Compound & Symmetry & Case & Theory & Remark & Result & measured \\
\hline
HfMoN$_2$ & Pnma & (010) face, 7.5 Å thin film & r2SCAN+SOC & - & electronic DOS in a window of about ±0.2 eV centered on the Fermi energy 0.364 states/eV per atom & - \\
WMoCrC3 & P3m1 & neutral Mo vacancy, 24-atom cell & PBEsol+DMFT & - & maximum long-time d-shell magnetic moment in the paramagnetic phase 0.056 μ_B; highest instantaneous on-site magnetic moment of the d electrons 1.865 μ_B & - \\
Ca$_3$VN$_3$ & Cmcm & (001) face, 7.5 Å thin film & r2SCAN & - & VBM depth below vacuum 3.0 eV & - \\
Sc$_6$Ru$_5$Co & Immm & neutral vacant Sc site (next to 2 Co and 6 Ru), 24-atom supercell, referenced to the pure elements & AM05 & doubtful: it includes the strain energy of another functional's geometry & ΔE$_f$ 5.2 eV & - \\
famatinite Cu$_3$SbS$_4$ & - & P-for-Sb substitution, site fraction 1/4 & SCAN+rVV10 & doubtful: it includes the strain energy of another functional's geometry & energy of substitution -0.3 eV & - \\
Ta5NbMo6 & Immm & neutral Nb-on-Ta antisite (site 2 of 3), 24-atom cell, from the pure elements & HSE06 & doubtful: it includes the strain energy of another functional's geometry & ΔE$_f$ 0.1 eV & - \\
SrSnS2 & Pmc21 & P substituting for S (next to 4 Sn and 2 Sr), 1 in 16 & HSE06 & doubtful: it includes the strain energy of another functional's geometry & energy of substitution 1.8 eV & - \\
Li$_4$Ga$_4$S$_4$TeSe$_3$ & P1 & - & r2SCAN+SOC & doubtful: it includes the strain energy of another functional's geometry & heat of formation -1.1 eV/atom & - \\
Pt$_3$Pd$_5$ & R$\bar{3}$m & neutral vacant Pd site (site 1 of 3), 32-atom supercell & r2SCAN+SOC & - & electronic DOS in a window of about ±0.4 eV centered on the Fermi energy 1.434 states/eV per atom & - \\
Rh2Ni3 & Immm & - & r2SCAN & - & cell volume per atom 12 A^3/atom & - \\
Pd2AgSb & Fm-3m & (110) surface, 6.8 Å film & AM05 & doubtful: it includes the strain energy of another functional's geometry & E$_{surf}$ 1.1 J/m^2 & - \\
CdZnSSe & R3m & - & HSE06 & - & calculated largest E$_g$ near the Fermi energy 1.554 eV; calculated gap between the highest occupied and lowest unoccupied levels 1.554 eV & Cd0.5Zn0.5S0.5Se0.5 (wurtzite, P63mc): band gap = 2.43 eV (film, 300 K, optical transmission) \\
RbK3Na2As2 (11-20) & P3m1 & slab thickness = 10.6 Å & HSE06 & - & calculated minimum direct band gap 0.647 eV & - \\
PdNiGe & P4/nmm & Pt-for-Ni substitution, site fraction 1/8 & HSE06 & - & electronic DOS in a window of about ±0.4 eV centered on the Fermi energy 0.146 states/eV per atom & - \\
Ti$_2$Al$_3$Pt$_3$ & Pmmn & - & BEEF-vdW & - & cell volume per atom 16 A^3/atom & - \\
TaNb$_2$WP$_4$ & Pmm2 & neutral Nb on the W site, 32-atom supercell & r2SCAN & - & average outward breathing displacement of the defect's nearest neighbours 0.029 Å; maximum host-atom displacement Δr$_{max}$ 0.031 Å & - \\
HfN & P6$_3$/mmc & (11$\bar{2}$0) face, 7.9 Å thin film & HSE06 & - & electronic DOS in a window of about ±0.2 eV centered on the Fermi energy 0.223 states/eV per atom & - \\
BaPb2Nb2O8 & R3m & - & MACE-MPA-0 (machine-learned potential) & - & cell volume per atom 18 A^3/atom & - \\
V$_5$Sb$_4$ & I4/m & (110) face, 6.9 Å thin film & LDA & - & electronic DOS in a window of about ±0.2 eV centered on the Fermi energy 0.684 states/eV per atom & - \\
Ti$_5$Mo & P$\bar{1}$ & neutral vacant Ti site (13-fold site), 36-atom supercell, Mo-rich conditions & r2SCAN+SOC & doubtful: it includes the strain energy of another functional's geometry & ΔE$_f$ 2.6 eV & - \\
BaV$_3$O$_8$ & P2$_1$/m & - & HSE06 & doubtful & calculated largest E$_g$ near the Fermi energy 2.799 eV & - \\
In$_3$SbTe$_2$ & P$\bar{3}$m1 & - & r2SCAN+D4+SOC & - & electronic DOS in a window of about ±0.4 eV centered on the Fermi energy 0.308 states/eV per atom & - \\
SnSi9 & I-4 & neutral Si-on-Sn antisite, 40-atom cell & r2SCAN+rVV10 & - & calculated largest E$_g$ near the Fermi energy 0.754 eV; calculated gap between the highest occupied and lowest unoccupied levels 0.754 eV & - \\
ScPdNi$_4$ & F$\bar{4}$3m & - & PBEsol & - & heat of formation -0.4 eV/atom & - \\